{"formula": "CuInSiSe4", "sg": "I-4, No. 82", "xc": "MACE-MPA-0 (machine-learned potential)", "energy of formation [eV/atom]": -0.45}
{"formula": "Li2TeO3", "sg": "P321", "xc": "DFT-PBEsol", "remark": "doubtful", "hole mass (harmonic mean over directions) [m_e]": 2.268}
{"formula": "CsLiHfBr4Cl2", "sg": "C2, No. 5", "xc": "DFT-r2SCAN", "remark": "doubtful", "mean electron mass [m_e]": 3.05}
{"formula": "InAl4SbAs4", "sg": "Imm2, No. 44", "case": "under biaxial strain of +1.5% in the (001) plane", "xc": "DFT-r2SCAN", "energy relative to the unstrained cell [meV/atom]": 3.542, "mean in-plane stress, positive in tension [GPa]": 1.478}
{"formula": "FrTl2TaO4", "sg": "I-42m, No. 121", "xc": "DFT-PBEsol", "remark": "without LO-TO splitting", "top optical phonon [cm-1]": 810}
{"formula": "fluorite-type PtAl2", "case": "-3.6% [001] uniaxial strain", "xc": "DFT (LDA)", "density of states within about 0.2 eV of the Fermi level [states/eV per atom]": 0.388, "mean Fermi velocity [10⁵ m/s]": 9.864, "energy relative to the unstrained cell [meV/atom]": 7.306, "uniaxial stress, positive in tension [GPa]": -3.943}
{"formula": "cubic Mg2Si", "measured": "volume 21.34 Å³/atom (diffraction)", "xc": "PET-OMAD-S (machine-learned potential)", "volume [Å³/atom]": 21.1}
{"formula": "Ta2MoCB2", "sg": "Pm, No. 6", "xc": "MACE-MPA-0 (machine-learned potential)", "energy of formation [eV/atom]": -0.26}
{"formula": "Au3CuAg2", "sg": "C2/m", "xc": "DFT-PBEsol", "volume [Å³/atom]": 16.0}
{"formula": "Ca2MoCuN2", "sg": "Pmmm, No. 47", "xc": "PET-OMat-S (machine-learned potential)", "volume [Å³/atom]": 16.6}
{"formula": "MoZn2", "sg": "R-3m, No. 166", "case": "same cell size and shape as MoPd2", "xc": "DFT-r2SCAN", "mean distance to the nearest neighbour [Å]": 2.751, "mean distance from the Zn site to its 12 nearest neighbours [Å]": 2.768}
{"formula": "B2AsP", "sg": "Pmc21, No. 26", "xc": "r2SCAN+D3(BJ)", "remark": "doubtful: it includes the strain energy of another functional's geometry", "energy of mixing from BP and BAs in the P63mc structure [meV/atom]": 7.697}
{"formula": "BaLuF5", "sg": "P4/mmm, No. 123", "xc": "DFT (LDA)", "hole mass (harmonic mean over directions) [m_e]": 2.536}
{"formula": "hexagonal VB2", "measured": "resistivity 13 μΩ cm, resistivity 16 μΩ cm (AlB2 type, 293 K)", "xc": "DFT-PBEsol", "resistivity from phonons at 300 K (in the basal plane) [μΩ cm]": 8.199, "resistivity from phonons at 300 K (along c) [μΩ cm]": 6.154, "electron-phonon coupling constant λ": 0.298, "electrons' mean free path at 300 K [nm]": 10.11}
{"formula": "Nb6MoSn", "sg": "Pm-3, No. 200", "xc": "DFT-PBEsol", "shear modulus (Hill average) [GPa]": 73.49, "Young's modulus (Hill average) [GPa]": 195.5, "elastic constant C11 [GPa]": 326.8, "elastic constant C12 [GPa]": 124.4, "elastic constant C44 [GPa]": 59.20, "Poisson's ratio (Hill average)": 0.330}
{"formula": "SiO2", "sg": "P6322, No. 182", "case": "+0.8% [0001] uniaxial strain", "xc": "non-SCC DFTB (tight binding)", "energy relative to the unstrained cell [meV/atom]": 0.656, "uniaxial stress, positive in tension [GPa]": 1.805}
{"formula": "HgMg5S3Se3", "sg": "P3m1, No. 156", "xc": "DFT-HSE06", "volume [Å³/atom]": 25.0}
{"formula": "MgHfGeO5", "sg": "Cmc21, No. 36", "xc": "r2SCAN+D3(BJ)-ATM", "static permittivity": 13.2}
{"formula": "RbKBr2F2", "sg": "Cmcm", "case": "+1.5% biaxial strain in the (100) plane", "xc": "DFT-r2SCAN", "lowest optical phonon at the zone centre (negative if imaginary) [cm⁻¹]": 33.62, "mean electronic relative permittivity": 2.642, "long-wavelength refractive index (mean over directions)": 1.625}
{"formula": "VReS3Te", "sg": "P3m1, No. 156", "xc": "r2SCAN+D3(BJ)", "remark": "doubtful: a missing or small moment may come from starting with too little spin, or none", "density of states within about 0.2 eV of the Fermi level [states/eV per atom]": 0.780}
{"formula": "Be2SnSiP4", "sg": "I-4, No. 82", "xc": "EV93", "mean electron mass [m_e]": 0.35}
{"formula": "SrCaRu2SiGe", "sg": "P4mm, No. 99", "xc": "DFT-HSE06", "volume [Å³/atom]": 21.7}
{"formula": "Ge6SiC", "sg": "R3m, No. 160", "xc": "DFT-r2SCAN", "remark": "without LO-TO splitting", "top optical phonon [cm-1]": 740}
{"formula": "La2GeMoO8", "sg": "I-4, No. 82", "case": "under biaxial strain of +1.6% in the (001) plane", "xc": "DFT-r2SCAN", "remark": "without LO-TO splitting", "top optical phonon [cm-1]": 892}
{"formula": "CoNiCu", "sg": "P4mm, No. 99", "xc": "BEEF-vdW", "energy of formation [eV/atom]": 0.09}
{"formula": "In4N2PSb", "sg": "P3m1, No. 156", "case": "under biaxial strain of -1% in the (0001) plane", "xc": "CHGNet 0.3.0 (machine-learned potential)", "remark": "doubtful: it relaxed to a cell whose proportions differ from the given one's by over 8%", "volume [Å³/atom]": 21.8}
{"formula": "NbIrRhPt", "sg": "Pmmm", "xc": "WC", "density of states within about 0.2 eV of the Fermi level [states/eV per atom]": 0.602, "mean Fermi velocity [10⁵ m/s]": 4.189}
{"formula": "FeB-type HfSi", "sg": "Pnma", "case": "+1.12% shear strain between [010] and [100]", "xc": "DFT-HSE06", "calculated band gap [eV]": 0.00}
{"formula": "OsHCl6", "sg": "C2/m, No. 12", "case": "under an applied pressure of 2 GPa", "xc": "rVV10", "net moment [μB/atom]": 0.00}
{"formula": "KMgZnBO3Cl2", "sg": "R3, No. 146", "xc": "DFT-HSE06", "energy of formation [eV/atom]": -2.24}
{"formula": "ZrSe2Cl2", "sg": "C2/m, No. 12", "xc": "rev-vdW-DF2", "energy of formation [eV/atom]": -1.46}
{"formula": "Au6BSn2", "sg": "Fm-3m", "case": "on the lattice of Ni6BSn2", "xc": "HSE12", "calculated band gap [eV]": 0.00}